formula	symmetry	case	method	remark	electron affinity [eV]	measured
orthorhombic Ca$_{2}$Ge(010)	-	film thickness 7.2 Å	DFT (LDA)	-	2.69	-
zinc-blende CdTe	F-43m	(110) surface, 11.7 Å film	HSE06@PBE	-	3.79	CdTe (cubic, F-43m): electron affinity 4.28 eV
R8 Si(11-20)	No. 148	H-capped slab of thickness 11.7 Å	DFT-PBEsol	-	3.93	-
InGaSe2	P-3m1	sheet, 3 layers	PBE0@PBE	doubtful	3.95	-
GaAlAs2	P3m1	(11-20) surface, 16.0 Å film	HSE06@PBE	-	3.69	-
molybdomenite (PbSeO$_{3}$)	-	atomically thin sheet, 1 monolayer	HSE06@PBE	-	1.95	-
CaMgH4	P21/m	(100) surface, 11.5 Å film	DFT-PBE	-	3.20	-
hexagonal GeO$_{2}$(0001)	-	film thickness 9.6 Å	PW91	-	4.99	-
ZB GaAs(110)	-	film thickness 12.1 Å	HSEsol	-	3.90	electron affinity 4.05 eV (single crystal, (110) face, cleaved surface)
chalcopyrite ZnGeP$_{2}$(110)	No. 122	film thickness 7.8 Å	DFT-PBEsol	-	4.67	ZnGeP2 (I-42d): electron affinity 3.58 eV
phenacite-type Ge$_{3}$N$_{4}$(0001)	-	film thickness 6.2 Å	HSE06@PBE	-	4.77	-
tetradymite-type Bi$_{2}$Se$_{2}$Te	-	atomically thin sheet, 1 monolayer	DFT (LDA)	-	5.01	-
Ga2TeSe	P3m1	sheet, 2 layers	HSE06@PBE	doubtful	3.60	-
Sc3Al2N5	C2/m	(100) surface, 13.2 Å film	DFT-r2SCAN	-	2.87	-
ordered InTe$_{0.5}$Se$_{0.5}$	-	atomically thin sheet	PBE0@PBE	doubtful	3.65	-
wurtzite CdSe(10-10)	-	film thickness 11.2 Å	DFT-PBEsol	-	4.54	CdSe (hexagonal, P63mc): electron affinity 4.95 eV
epsilon-InSe	P-6m2	sheet, 2 layers	PBE+D3(BJ)	-	4.56	InSe (layered, R3m): electron affinity 4.45 eV (few layers)
BN	No. 187	atomically thin sheet, N = 5 layers	DFT-PBE	-	1.40	BN (cubic, F-43m): electron affinity -0.3 eV
Ta$_{2}$O$_{5}$(010)	No. 65	film thickness 13.0 Å	DFT (LDA)	-	5.11	Ta2O5 (phase not stated): electron affinity 3.2 eV
BeTe	F-43m	(110) surface, 11.9 Å film	LAK	-	3.17	-
In$_{5}$GaTeSe$_{5}$	-	atomically thin sheet	PBE0@PBE	doubtful	3.59	-
BP	-	(110) film, about 8 Å thick	revPBE	-	5.05	-
In$_{3}$Ga$_{2}$AlP$_{6}$(100)	No. 5	film thickness 6.0 Å	DFT-r2SCAN	-	4.66	-
SnBiSbTe$_{4}$	No. 160	atomically thin sheet, N = 2 layers	rev-vdW-DF2	doubtful	4.60	-
CuAlH4	Cmmm	(100) surface, 5.9 Å film	DFT-PBE	-	4.10	-
InGaPAs(11-20)	No. 160	film thickness 6.2 Å	DFT-PBE	-	4.57	-
In$_{2}$AlP$_{2}$Sb(100)	No. 44	film thickness 4.2 Å	DFT-PBEsol	-	3.75	-
MgZnTe2	P3m1	(11-20) surface, 4.5 Å film	DFT-PBE	-	3.05	-
KYF$_{4}$(11-20)	No. 166	film thickness 7.9 Å	rev-vdW-DF2	-	1.73	-
cotunnite (PbCl$_{2}$)	No. 62	(010) face, film thickness 6.7 Å	DFT-PBE	-	4.46	-
Hg$_{4}$S$_{2}$SeTe(010)	No. 8	film thickness 10.8 Å	DFT (LDA)	-	4.64	-
rocksalt YbTe(001)	-	film thickness 9.3 Å	DFT-r2SCAN	4f levels left out	2.78	-